Computed values

CsK2Rb2F5 [C2/m, no. 12]; r2SCAN+SOC; mean atomic volume: 21.9 Å³/atom
Sc3RuGa2Al3 [P-62m, no. 189]; SCAN; mean atomic volume: 17.4 Å³/atom
bismuth tantalate [I41/a, no. 88]; PBEsol; mean atomic volume: 13.2 Å³/atom; vs experiment: BiTaO4 (Pnna): volume 13.72 Å³/atom (diffraction)
In6GaPAs6 [R3m, no. 160]; PBEsol; mean atomic volume: 27.0 Å³/atom